1. Co2GeO4 (Fd-3m): r2SCAN+U+rVV10 calculated least direct gap 2.30 eV; vs lab value: band gap = 3.16 eV (diffuse reflectance)